First-principles data

Calculations on Ca5Ge10Y4 (space group Cmmm) with PBEsol yield a formation energy of -0.8 eV per atom.

With r2SCAN, we obtain for CoRu2Si3 (space group P2_12_12_1) a formation energy of -0.6 eV per atom.

With r²SCAN+rVV10, we obtain for cubic perovskite BaO3Ti a formation energy of -3.5 eV per atom. Measurements on BaO3Ti (P4mm) find a formation enthalpy of -1660 kJ/mol (298 K, Barin's thermochemical tables).

With r²SCAN+rVV10, we obtain for Li3Se4Ta (space group P-43m) a formation energy of -1.1 eV per atom.

Calculations on MnTi2O6 (space group Pbcn) with r2SCAN yield a formation energy of -2.9 eV per atom.

Calculations on CsSb8Si12Te4Zr12 (space group Fmmm) with r²SCAN+rVV10 yield a formation energy of -0.7 eV per atom.

With HSEsol, we obtain for Al2Cu2P4Se4Si3 (space group P-4) a formation energy of -0.5 eV per atom.

Calculations on ordered CsGa0.5Al0.5TiO4 (space group P2_1) with r2SCAN yield a formation energy of -2.9 eV per atom.